First-principles data

Task: estimate the GGA-PBE result for rhombohedral BiSbFe$_{2}$O$_{6}$ (space group R3).
Answer: calculated maximum gap around the Fermi energy 0.951 eV and calculated electronic gap between occupied and empty levels 0.951 eV

Q: What does PBE+D3 give for a Cl-on-O substitution (ClO) in montroydite (HgO) (1 of 16 replaced)?
A: The calculated maximum gap around the Fermi energy is 0.889 eV and the calculated electronic gap between occupied and empty levels is 0.000 eV.
In experiments on undoped HgO (Pnma), the band gap is 2.2 eV.

Task: estimate the PBE0@PBE result for theta-Al$_{2}$O$_{3}$.
Answer: calculated maximum gap around the Fermi energy 7.426 eV and calculated electronic gap between occupied and empty levels 7.426 eV
In experiments on Al2O3 (C2/m), the band gap is 7.4 eV (θ).

Task: estimate the DFT-LDA result for trigonal Mo$_{4}$S$_{5}$Se$_{3}$ (space group P3m1).
Answer: calculated maximum gap around the Fermi energy 0.426 eV and calculated electronic gap between occupied and empty levels 0.426 eV

Task: estimate the HSE result for a Li-on-Ge substitution (LiGe) (next to 2 Se and 1 Te) in a sheet of Ge$_{4}$Se$_{3}$Te (1 of 16 replaced) (remark: doubtful: the k-mesh, or the interpolation on it, may be too coarse).
Answer: calculated maximum gap around the Fermi energy 0.757 eV, total spin moment per cell 1 Bohr magnetons and maximum spin magnetic moment on a single atom 0.139 Bohr magnetons

Q: What does GGA-PBE give for rutile-type SiO$_{2}$?
A: The calculated maximum gap around the Fermi energy is 5.723 eV and the calculated electronic gap between occupied and empty levels is 5.723 eV.
Experiment gives SiO2 (P42/mnm) an optical gap of 8.75 eV (single crystal, 290 K, optical absorption threshold).

Q: What does HSE give for neutral interstitial H (H$_{\mathrm{i}}$) in hexagonal HfSiC$_{2}$ (space group P6$_{3}$mc) ((0001) biaxial strain ε = +0.8% (indexed on the ordered crystal's axes), 32 atoms per cell)?
A: The calculated maximum gap around the Fermi energy is 1.709 eV and the calculated electronic gap between occupied and empty levels is 0.000 eV.

Task: estimate the HSE06@PBE result for a Sn-on-Zn substitution (SnZn) (site 2 of 2) in tetragonal MgZn$_{4}$O$_{5}$ (space group I4/mmm) (1 of 20 replaced).
Answer: calculated maximum gap around the Fermi energy 1.860 eV and calculated electronic gap between occupied and empty levels 1.355 eV
Measurements on Mg0.2Zn0.8O (wurtzite, P63mc) find a band gap of 3.58 eV (film, 300 K, UV-Vis transmittance and reflectance).

Task: estimate the GGA-PBEsol result for YAl2N3 (space group P-3m1).
Answer: calculated maximum gap around the Fermi energy 0.551 eV and calculated electronic gap between occupied and empty levels 0.551 eV

Q: What does HSE06@PBE give for a neutral vacancy on the O sublattice (VO) in orthorhombic Ge$_{2}$N$_{2}$O (space group Cmc2$_{1}$) (30 atoms per supercell)?
A: The calculated maximum gap around the Fermi energy is 3.966 eV and the calculated electronic gap between occupied and empty levels is 3.966 eV.

Task: estimate the HSE result for a Bi-on-Te substitution (BiTe) in monoclinic W$_{2}$Mo$_{2}$Se$_{7}$Te (space group Cm) (1 of 4 replaced).
Answer: calculated maximum gap around the Fermi energy 0.734 eV, calculated electronic gap between occupied and empty levels 0.488 eV, total spin moment per cell 1 Bohr magnetons and maximum spin magnetic moment on a single atom 0.268 Bohr magnetons

Q: What does HSE06@PBE give for a neutral P-on-As antisite (PAs) in CuAu-ordered Ga$_{2}$PAs (32 atoms per supercell)?
A: The calculated maximum gap around the Fermi energy is 1.584 eV and the calculated electronic gap between occupied and empty levels is 1.584 eV.
In experiments on undoped Ga2PAs (alloy, F-43m), the band gap is 2.0 eV (300 K).

Task: estimate the r²SCAN+D3(BJ)-ATM result for a N-on-O substitution (NO) in tetragonal ThO$_{2}$ (space group I4/mmm) (-2% (001) epitaxial strain, dopant fraction 1/16).
Answer: calculated maximum gap around the Fermi energy 3.959 eV and calculated electronic gap between occupied and empty levels 0.000 eV
In experiments on undoped ThO2 (fluorite, Fm-3m), the band gap is 6.0 eV.

Q: What does RPBE give for a neutral vacancy on the O sublattice (VO) (4-fold site) in tetragonal double perovskite Sr$_{2}$GaSbO$_{6}$ (40 atoms per supercell)?
A: The calculated maximum gap around the Fermi energy is 1.588 eV and the calculated electronic gap between occupied and empty levels is 1.588 eV.
When undoped Sr2GaSbO6 (B-site ordered tetragonal double perovskite, I4/m) is measured, the band gap is 3.83 eV (powder, 300 K, diffuse reflectance).

Q: What does HSEsol give for orthorhombic FePI (space group Pmn2$_{1}$)?
A: The calculated maximum gap around the Fermi energy is 1.328 eV and the calculated electronic gap between occupied and empty levels is 1.328 eV.

Q: What does HSE06@PBE give for a neutral vacancy on the O sublattice (VO) in calcite-type InBO$_{3}$ (space group R$\bar{3}$c) (40 atoms per supercell)?
A: The calculated maximum gap around the Fermi energy is 3.029 eV and the calculated electronic gap between occupied and empty levels is 3.029 eV.
Experiment gives undoped InBO3 (calcite type, R-3c) a band gap of 5.3 eV (powder).

Task: estimate the SCAN result for a neutral vacancy on the O sublattice (VO) (site 4 of 5) in orthorhombic Pb$_{2}$TiHfO$_{6}$ (space group Pmm2) (30 atoms per supercell).
Answer: calculated maximum gap around the Fermi energy 1.549 eV and calculated electronic gap between occupied and empty levels 0.868 eV

Task: estimate the HSEsol result for monoclinic SnGe$_{2}$Si$_{3}$N$_{8}$ (space group Pm).
Answer: calculated maximum gap around the Fermi energy 3.738 eV and calculated electronic gap between occupied and empty levels 3.738 eV

Task: estimate the GGA-PBE result for a neutral vacancy on the Mg sublattice (VMg) in hexagonal MgZn$_{2}$O$_{3}$ (space group P6$_{3}$mc) (36 atoms per supercell) (remark: doubtful: the moment doesn't fit the electron count, so bands are partly filled on this k-mesh).
Answer: calculated maximum gap around the Fermi energy 1.455 eV and calculated electronic gap between occupied and empty levels 0.000 eV
As measured, MgZn2O3 (alloy, P63mc) has a band gap of 3.99 eV (film, optical transmission).

Task: estimate the GGA-PBEsol result for a Cd-on-Ga substitution (CdGa) in rhombohedral Sc$_{2}$InGaN$_{4}$ (space group R$\bar{3}$m) (1 of 4 replaced).
Answer: calculated maximum gap around the Fermi energy 1.685 eV and calculated electronic gap between occupied and empty levels 0.000 eV

Task: estimate the HSE result for Te substituting for I (site 2 of 2) in beta-BiI (space group C2/m) (1 in 12).
Answer: calculated maximum gap around the Fermi energy 0.703 eV, calculated electronic gap between occupied and empty levels 0.000 eV and maximum spin magnetic moment on a single atom 0.100 Bohr magnetons
In the lab, BiI (C2/m) shows a band gap of 0.14 eV (ARPES on cleaved).

Task: estimate the GGA-PBE result for CaMgF4 (space group P4/mmm).
Answer: calculated maximum gap around the Fermi energy 6.372 eV and calculated electronic gap between occupied and empty levels 6.372 eV

Task: estimate the optB88-vdW result for an In-on-Sn substitution (InSn) in trigonal ZrSnS$_{2}$Se$_{2}$ (space group P3m1) (1 of 4 replaced).
Answer: calculated maximum gap around the Fermi energy 0.479 eV and calculated electronic gap between occupied and empty levels 0.000 eV

Q: What does GGA-PBEsol give for a Bi-on-Ge substitution (BiGe) (site 2 of 2) in tetragonal HfZrGe$_{2}$O$_{8}$ (space group I$\bar{4}$) (1 of 4 replaced)?
A: The calculated maximum gap around the Fermi energy is 2.244 eV and the calculated electronic gap between occupied and empty levels is 0.000 eV.

Task: estimate the mBJ result for monoclinic SiGe$_{2}$N$_{4}$ (space group P2$_{1}$/m).
Answer: calculated maximum gap around the Fermi energy 4.333 eV and calculated electronic gap between occupied and empty levels 4.333 eV

Q: What does GGA-PBEsol give for rhombohedral MgInAlO$_{4}$ (space group R3m)?
A: The calculated maximum gap around the Fermi energy is 2.567 eV and the calculated electronic gap between occupied and empty levels is 2.567 eV.

Task: estimate the r²SCAN result for an As-on-S substitution (AsS) (site 2 of 6) in trigonal CdZn$_{5}$S$_{6}$ (space group P3m1) (1 of 18 replaced).
Answer: calculated maximum gap around the Fermi energy 2.010 eV and calculated electronic gap between occupied and empty levels 0.000 eV

Task: estimate the HSE result for a Hg-on-Al substitution (HgAl) in rhombohedral Sc$_{3}$AlN$_{4}$ (space group R$\bar{3}$m) (1 of 4 replaced).
Answer: calculated maximum gap around the Fermi energy 0.669 eV, calculated electronic gap between occupied and empty levels 0.000 eV, total spin moment per cell 0.998 Bohr magnetons and maximum spin magnetic moment on a single atom 0.107 Bohr magnetons

Task: estimate the PBE0 result for trigonal AlB$_{2}$P$_{3}$ (space group P3m1).
Answer: calculated maximum gap around the Fermi energy 1.699 eV and calculated electronic gap between occupied and empty levels 1.699 eV

Task: estimate the r²SCAN result for hexagonal CsMgCl$_{3}$ (space group P6$_{3}$/mmc).
Answer: calculated maximum gap around the Fermi energy 6.102 eV and calculated electronic gap between occupied and empty levels 6.102 eV
Measurements on CsMgCl3 (P63/mmc) find a band gap of 8.5 eV.

Q: What does PBE0@PBE give for AlB5N6 (space group R3)?
A: The calculated maximum gap around the Fermi energy is 7.269 eV and the calculated electronic gap between occupied and empty levels is 7.269 eV.

Task: estimate the PBE+D3(BJ) result for a Bi-on-Sn substitution (BiSn) in trigonal SnPtS$_{4}$ (space group P$\bar{3}$m1) (+2% (0001) epitaxial strain, dopant fraction 1/4).
Answer: calculated maximum gap around the Fermi energy 0.487 eV and calculated electronic gap between occupied and empty levels 0.000 eV